Gd2CI2 [P-3m1] by r2SCAN+rVV10 → V/N 27.7 Å3/atom
rhombohedral I₁₃In₃Na₄ [R3m, no. 160] by PBE → V/N 82.0 Å3/atom
MoNCl3 [P42nm] by rev-vdW-DF2 → V/N 22.8 Å3/atom [measured: MoNCl3 (P-1): volume 24.49 Å³/atom (diffraction)]
cubic LiPrPtSn [F-43m, no. 216] by PBE → V/N 20.7 Å3/atom
trigonal F₆Fe₂Li [P321, no. 150] by HSE06 → V/N 11.7 Å3/atom [measured: F6Fe2Li (P42nm): volume 11.34 Å³/atom (diffraction)]
orthorhombic CaHf₂O₆Sn [Pmn2₁, no. 31] by PBE → V/N 13.6 Å3/atom
tarbuttite (zinc hydroxyphosphate) by PBE → V/N 11.4 Å3/atom [measured: volume 10.82 Å³/atom (diffraction)]
HgNi(CN)2 [C2] by r2SCAN+rVV10 → V/N 14.2 Å3/atom